| Compound | Space group | Theory | Result | lab value |
|---|---|---|---|---|
| (NH₄)₂Cu₃(PO₃F)₄ | P2₁/c | r²SCAN+U+rVV10 | mean atomic volume 10.0 Å³ per atom | volume 10.22 Å³/atom (120 K, diffraction) |
| RbCrSnSe₄ | Pm | r²SCAN+rVV10 | electron effective mass m_e* along the a direction 0.33 m0; electron m* (∥ b) 0.52 m0; out-of-plane (⊥ ab) electron effective mass m* 4.5 m0 | - |
| Rb4LaAc3S8 | R-3m | r²SCAN+rVV10 | hole effective mass in the ab plane 2.0 m0; hole eff. mass (c direction) 5.1 m0 | - |
| Ag₂RuF₆ | P4/mnc | r²SCAN | shortest Ru–F bond length 1.88 Å; shortest Ag–F bond length 2.42 Å | - |
| La2Rh3 | Cmce | r²SCAN | volume-normalized absorption cross section of a small nanosphere in water (400–700 nm) 11 μm²/μm³; volume-normalized absorption cross section of a small nanosphere in water (700–1350 nm) 3.8 μm²/μm³ | - |
| Y₂AgIn | Fm3̄m | r²SCAN | ⟨V_Bader⟩(Y) 17.8 Å3; ⟨V_Bader⟩(Ag) 30.1 Å3; ⟨V_Bader⟩(In) 36.0 Å3 | - |
| Ca₃Ir₄Ga₄ | I4̄3m | r²SCAN | ⟨V_Bader⟩(Ca) 14.7 Å3; ⟨V_Bader⟩(Ir) 25.5 Å3; ⟨V_Bader⟩(Ga) 18.8 Å3 | - |
| Hf₂N₂Se | Immm | r²SCAN | elastic constant C11 270 GPa; elastic constant C12 96.4 GPa; elastic constant C13 71.6 GPa; elastic constant C22 270 GPa; elastic constant C23 79.2 GPa; elastic constant C33 201 GPa | - |
| Ba₂SrZn₂P₄ | C2/m | r²SCAN+rVV10 | mean atomic volume 24.4 Å³ per atom | - |
| TaMoC | P3m1 | r²SCAN | ⟨ε_2^inter⟩ (800–2500 nm) 23 | - |
| LaBeH₅ | Imm2 | r²SCAN | mean atomic volume 8.6 Å³ per atom | - |
| ZnHfN₂ | I4̄2d | r²SCAN | electron DOS effective mass 0.63 m0; N_c at room temperature 1.2e+19 cm⁻³; CB1–CB2 separation 0.31 eV; valence-band hole effective mass 1.6 m0; DOS effective mass m*_DOS (holes) 6.4 m0; N_v at room temperature 4.1e+20 cm⁻³ | - |
| PbSe (lead(II) selenide) | I4/mmm | r²SCAN+rVV10 shifted to the HSE06 gap | zero-frequency electronic refractive index 3.59; ε_∞ 12.9; real part of the complex refractive index at 589 nm 4.77; birefringence in the long-wavelength limit 0.598; birefringence at 589 nm 1.584; direct absorption edge (α = 1 μm⁻¹) 1.68 eV | PbSe (Fm-3m): refractive index 4.75 (at 10000 nm, 300 K), electronic permittivity 25 |
| Zr₂Pt₂Al | P4/mbm | r²SCAN | plasma energy 4.26 eV; r.m.s. Fermi speed 4.87 ×10⁵ m/s; interconnect figure of merit ρλ 14.4 ×10⁻¹⁶ Ω m²; minimum unscreened plasma frequency 2.96 eV; highest plasma frequency ω_p in any direction 6.08 eV; electrical resistivity times electron mean free path (ρ·λ) for transport along the best axis 7.99 ×10⁻¹⁶ Ω m² | - |
| Na₂SrThCl₈ | P2/m | r²SCAN+rVV10 | shortest Na–Cl bond length 2.68 Å; shortest Th–Cl bond length 2.68 Å; shortest Sr–Cl bond length 2.77 Å | - |
| Rh₄PdGa₃ | P4/mmm | r²SCAN | lightness (L*) 79; a* 0.00; colour coordinate b* 2; CIELAB chroma 2 | - |
| ZnSb₂O₆ (zinc antimonate) | P3̄1m | r²SCAN | bulk modulus K 143 GPa | - |
| Na5Ti2F13 | C2/m | r²SCAN | electron DOS effective mass 13 m0; N_c at room temperature 1.2e+21 cm⁻³; CB1–CB2 separation 0.00 eV; valence-band hole effective mass 9.1 m0; DOS effective mass m*_DOS (holes) 14 m0; N_v at room temperature 1.3e+21 cm⁻³ | - |
| Ti5Rh4Zn | P4/mmm | r²SCAN | electric field gradient V_zz at Zn 1.19 ×10²¹ V/m²; zinc electric field gradient (EFG) asymmetry parameter 0.00; Zn quadrupolar coupling magnitude 3.51 MHz; maximum zinc nuclear quadrupole resonance (NQR) frequency 1.05 MHz | - |
| Ge₂S₅ | P1̄ | r²SCAN+rVV10 | bulk modulus K 12 GPa | - |
| RbY(NH₂)₄ | C2/c | r²SCAN | effective mass of electrons 0.49 m0 | - |
| VFe | Pm3̄m | r²SCAN | ⟨V_Bader⟩(V) 10.7 Å3; ⟨V_Bader⟩(Fe) 14.6 Å3 | - |
| C4H3BrN2 | P21/c | r²SCAN+rVV10 | electric field gradient V_zz at Br 77.5 ×10²¹ V/m²; bromine electric field gradient (EFG) asymmetry parameter 0.06; Br quadrupolar coupling magnitude 578 MHz; maximum bromine nuclear quadrupole resonance (NQR) frequency 289 MHz | - |
| NaAuC₂ | P4/mmm | r²SCAN | mean atomic volume 18.1 Å³ per atom | - |